Calculations on Cd2CuAs2O8 [P-1, triclinic] with MACE-MPA-0 (machine-learned potential) (remark: without LO-TO splitting) yield a highest Γ-point phonon frequency of 802 1/cm. Calculations on B1 yttrium mononitride (+1.5% isotropic strain within the (001) plane) with DFT-PBEsol yield an atomic volume of 15 Å3/atom. Measurements on unstrained YN (Fm-3m) find a volume of 14.65 Å³/atom (diffraction). Calculations on CdMg4O5 [I4/m, tetragonal] (same cell size and shape as Mg4ZnO5) with DFT-HSE06 yield a computed band gap Eg of 4.5 eV. With DFT-PBEsol, we obtain for HfLi2Rb2Se4 [C222, orthorhombic] an aggregate shear-wave velocity VS of 1.508 km s⁻¹ and an elastic-constant Debye temperature TD of 162.6 K. Calculations on Al5N2P3 [R3m, rhombohedral] (same cell size and shape as Ga5N2P3) with mBJ yield a computed minimum vertical band gap of 0.860 eV. Calculations on CdPbSe2 [P-4m2, tetragonal] with DFT-HSE06 (remark: without LO-TO splitting) yield a highest Γ-point phonon frequency of 175 1/cm. With HSE03, we obtain for Pd2ZrHf3 [P4mm, tetragonal] an electronic density of states near the Fermi level (within about 0.4 eV) of 0.590 states/eV per atom. With rVV10, we obtain for PbSrCl2I2 [P-1, triclinic] a mass density of 4.740 g/cm3, a mean NN distance of 3.027 Å, a lattice parameter a of 6.265 Å, a cell length b of 9.137 Å, a lattice constant c of 9.204 Å and a ⟨dNN⟩ (Sr site, 5-fold coordination) of 3.092 Å. With DFT-r2SCAN, we obtain for AuCuAg2Sb2 [P-4m2, tetragonal] a mass density of 9.895 g/cm3, a mean NN distance of 2.833 Å, an average bond length from Cu to its 12 closest atoms of 2.907 Å and an average bond length from Au to its 12 closest atoms of 2.907 Å. With optB86b-vdW, we obtain for AlAu2Mg2 [C2/m, monoclinic] an electronic density of states near the Fermi level (within about 0.4 eV) of 0.296 states/eV per atom. Calculations on SnSi5 [I-4m2, tetragonal] with WC yield an atomic volume of 22 Å3/atom. Calculations on Al6P4AsSb [P3m1, trigonal] with DFT-HSE06 yield a computed band gap Eg of 0.9 eV. With DFT-r2SCAN, we obtain for BiBa6Sb2Br3 [C2/m, monoclinic] (remark: doubtful) a me* of 0.43 mₑ. Calculations on GaInTe5 [Cmc2_1, orthorhombic] with PET-MAD-S 1.6+D3(BJ) (machine-learned potential) yield an E_f of -0.3 eV per atom. With PBEsol+DMFT, we obtain for Pd2LaSi [R-3m, rhombohedral] (same cell size and shape as LaPd2Ga) a maximum dynamically screened moment of a d shell in the paramagnetic state of 0.021 μ_B, a highest instantaneous on-site magnetic moment of the d electrons of 0.735 μ_B and a mass enhancement m*/m of 1.015. With vdW-DF-C09, we obtain for Ag2PbSe2 [P-3m1, trigonal] an atomic volume of 24 Å3/atom. Calculations on Hf3ScN4 [Cmmm, orthorhombic] (same cell size and shape as ScTi3N4) with DFT-HSE06 yield a computed band gap Eg of 0.0 eV. With DFT-PBEsol, we obtain for Ir3LuB2 [P6/mmm, hexagonal] an electronic density of states near the Fermi level (within about 0.2 eV) of 0.308 states/eV per atom, an orientationally averaged unscreened plasma frequency of 4.481 eV, an intraband plasma frequency ωp (E ∥ ab) of 3.090 eV, a c-axis Drude plasma frequency of 6.414 eV, a bulk resistivity × MFP, directional mean of 15.24 10⁻¹⁶ Ω m² and a ρ0λ within the basal plane of 27.09 10⁻¹⁶ Ω m². With DFT-PBEsol, we obtain for NbZrSb [I4/mmm, tetragonal] an electronic density of states near the Fermi level (within about 0.2 eV) of 0.570 states/eV per atom, a Voigt–Reuss–Hill shear modulus of 42.24 GPa, a Hill Young's modulus EH of 115.0 GPa, a single-crystal elastic constant C11 of 157.4 GPa, a single-crystal elastic constant C12 of 136.2 GPa and a single-crystal elastic constant C13 of 102.7 GPa. With DFT-PBEsol, we obtain for Ru3Co [C2/m, monoclinic] a minimum optical phonon frequency ω_min at the Γ point (imaginary modes negative) of 120.4 1/cm. Calculations on ZnMgSSe [Pmm2, orthorhombic] with DFT-r2SCAN yield a lattice parameter a of 3.981 Å, a cell length b of 4.016 Å, a lattice constant c of 5.678 Å, a mass density of 3.671 g/cm3, a mean NN distance of 2.412 Å and a minimum first-shell distance around Se of 2.452 Å. With mTASK, we obtain for CdMgSi2As4 [I-4, tetragonal] a computed minimum vertical band gap of 2.424 eV. Calculations on Al3PtLa2 [R-3m, rhombohedral] (under 1 GPa) with r2SCAN+SOC yield an atomic volume of 21 Å3/atom. Calculations on CuMoNbTi [F-43m, cubic] with r2SCAN+SOC yield an electronic density of states near the Fermi level (within about 0.2 eV) of 0.946 states/eV per atom and an average electron speed at the Fermi level of 3.466 10⁵ m/s. With DFT-HSE06, we obtain for AlAu [P2_13, cubic] an electronic density of states near the Fermi level (within about 0.2 eV) of 0.208 states/eV per atom. With DFT-HSE06, we obtain for Sc2MgSeS2Te [P1, triclinic] a computed minimum vertical band gap of 2.719 eV. With evGW0@r2SCAN, we obtain for stannite ZnCu2SiTe4 (under 3 GPa) a computed band gap Eg of 1.0 eV. Experiment gives ZnCu2SiTe4 (tetragonal, I-42m) at ambient pressure a band gap of 1.47 eV. Calculations on CdLi2I4 [I-42m, tetragonal] with BEEF-vdW yield an atomic volume of 39 Å3/atom. With DFT-HSE06, we obtain for MgMoO4 (magnesium molybdate) [P2_1/c, monoclinic] a mass density of 1.925 g/cm3, a mean NN distance of 1.779 Å, a lattice parameter a of 6.034 Å, a cell length b of 10.28 Å, a lattice constant c of 11.88 Å and a conventional unit cell angle β of 120.4 degrees. Calculations on Pb2Sn2SSe3 [R3m, rhombohedral] with DFT-r2SCAN (remark: doubtful: the gap is so narrow that the bands may be inverted) yield a hole effective mass (harmonic mean over directions) of 0.144 mₑ. Calculations on Ca2SrSe3 [P-3m1, trigonal] with GAM (remark: without LO-TO splitting) yield a highest Γ-point phonon frequency of 231 1/cm. Calculations on Hf2OS [P6_3/mmc, hexagonal] with DFT-PBEsol yield a single-crystal elastic constant C33 of 275.7 GPa, a single-crystal elastic constant C44 of 117.8 GPa, a Poisson's ratio (Voigt–Reuss–Hill average) of 0.289, a vL (polycrystal) of 5.070 km s⁻¹, an aggregate shear-wave velocity VS of 2.763 km s⁻¹ and an elastic-constant Debye temperature TD of 381.9 K.